Calculations on boron fluoride oxide (No. 176) with r2SCAN+rVV10 yield a volume per atom of 8.7 Å3/atom.
With r2SCAN meta-GGA, we obtain for HgZnS2 (I-42d) a theoretical E_gap of 0.98 eV.
Calculations on KGdTe2 (No. 166) with r2SCAN meta-GGA yield a formation enthalpy of -1.65 eV/atom.
With DFT (PBE), we obtain for Fe2MnSn (No. 63) a theoretical E_gap of 0.00 eV.
Calculations on BaCu2Sb2 (No. 129) with r2SCAN meta-GGA yield a net magnetic moment μ of 0.00 μB/atom.
With r2SCAN meta-GGA, we obtain for LiScFe2Ge2 (Pmn21) a largest atomic magnetic moment of 2.73 μB, a net magnetization of 0.00 T, a magnitude of the spin polarisation P at the Fermi energy of 0.0 % and a FM stabilisation energy against the most favourable competing order of -76 meV per magnetic atom.
With DFT (PBE), we obtain for LaReC (No. 131) a volume per atom of 19.4 Å3/atom.
With r2SCAN meta-GGA, we obtain for Fe6Ge2P (P-62m) a theoretical density of 7.88 g/cm³, an E_compound − E_competing phases of 48 meV/atom, an energy of cohesion of 4.46 eV/atom and a Fermi-level density of states of 0.50 per eV per atom.
With DFT (PBE), we obtain for ThCr2Si2-type LaCo2P2 a largest atomic magnetic moment of 0.44 μB, a net magnetization of 0.13 T, a magnitude of the spin polarisation P at the Fermi energy of 36 % and a FM stabilisation energy against the most favourable competing order of 0.0 meV per magnetic atom. When LaCo2P2 (I4/mmm) is measured, the ordered moment is 0.46 μB (single crystal, for Co, 2 K, spontaneous magnetisation per Co) and the saturation moment per atom is 0.156 μB (tetragonal, magnetic measurement).
Calculations on PbSnS2 (No. 123) with DFT (PBE) yield a theoretical density of 6.20 g/cm³, an E_compound − E_competing phases of 28 meV/atom, an energy of cohesion of 3.53 eV/atom and a Fermi-level density of states of 0.011 per eV per atom. In the lab, PbSnS2 (teallite, Pnma) shows a density of 6.48 g/cm³ (from X-ray cell).
With r2SCAN meta-GGA, we obtain for Tl2ZnBr4 (No. 132) a theoretical density of 5.74 g/cm³, an E_compound − E_competing phases of 35 meV/atom and an energy of cohesion of 2.57 eV/atom.
With HSE06 hybrid DFT, we obtain for Sb2Po2Te (R-3m) a theoretical E_gap of 0.00 eV.
Calculations on LiNi2O4 (Imma) with r2SCAN+U yield a largest atomic magnetic moment of 0.95 μB, a net magnetization of 0.18 T and a FM stabilisation energy against the most favourable competing order of 3 meV per magnetic atom.
Calculations on Cs2LiRhI6 (No. 225) with r2SCAN meta-GGA yield a net magnetic moment μ of 0.00 μB/atom.
With r2SCAN+rVV10, we obtain for caesium thorate (No. 36) a theoretical density of 6.13 g/cm³, an E_compound − E_competing phases of 70 meV/atom and an energy of cohesion of 5.41 eV/atom. In the lab, Cs2ThO3 (cubic) shows a density of 6.349 g/cm³ (theoretical (X-ray) density).
With r2SCAN+rVV10, we obtain for Sr2P2TeS5 (No. 1) a theoretical density of 3.41 g/cm³ and an energy of cohesion of 4.10 eV/atom.